[PBE] cubic BaTiO3 (space group Pm-3m): computed energy band gap = 1.72 eV; vs expt.: band gap 3.41 eV (thermal gap from high-temperature equilibrium conductivity (above 600 C), conductivity minimum vs PO2)
[PBE0@PBE] hexagonal Cd₃SeTe₂ (space group P6₃mc, no. 186): computed energy band gap = 1.60 eV
[PBE] monoclinic Ti₄B₃C (space group Pm, no. 6), (001) biaxial strain, ε_∥ = +2.4%, ε_⊥ = 0: computed energy band gap = 0.00 eV
[HSE06] PtSe₂, atomically thin sheet, uniaxially strained in-plane by +2.4%, normal to a shortest lattice vector: computed energy band gap = 1.88 eV
[r2SCAN] orthorhombic InAl₃P₂As₂ (space group Pmm2, no. 25), -1.6% [100] uniaxial strain: computed energy band gap = 1.31 eV
[r2SCAN+D3(BJ)] monoclinic WReS₂Se₂ (space group Pm, no. 6): computed energy band gap = 0.00 eV
[HSE06] orthorhombic GaAlNSb (space group Pmc2₁, no. 26): computed energy band gap = 0.00 eV
[GW (G₀W₀@LDA)] cubic AlAs: computed energy band gap = 1.98 eV; vs expt.: band gap 2.16 eV (298 K)
[GW (G₀W₀@PBE)] trigonal LaYAl₂O₆ (space group P3̄m1, no. 164): computed energy band gap = 5.05 eV
[AM05] beta-BiI (space group C2/m, no. 12), initial symmetry C2/m, configuration 1: computed energy band gap = 0.59 eV; vs expt.: band gap 0.09 eV (ARPES)
[WC] body-centered cubic Ba: computed energy band gap = 0.00 eV; vs expt.: band gap 0 eV (a metal, no gap)
[r2SCAN] monoclinic AgCuAl₂ (space group Cm, no. 8), uniaxial ε_[001] = +1.6%, ε_⊥ = 0: computed energy band gap = 0.00 eV
[PBEsol] InGaSSe, atomically thin sheet: computed energy band gap = 1.93 eV
[PBE0] rhombohedral Mg₂SnSiO₆ (space group R3, no. 146), (0001) in-plane biaxial strain of +1.5%: computed energy band gap = 5.55 eV
[r2SCAN] Cd3Se2Te (space group P3m1), +2.25% uniaxial strain along [0001]: computed energy band gap = 0.48 eV
[HSEsol] cubic Cu₂S (space group Fm3̄m, no. 225): computed energy band gap = 0.33 eV; vs expt.: Cu2S (phase not stated): band gap 1.2 eV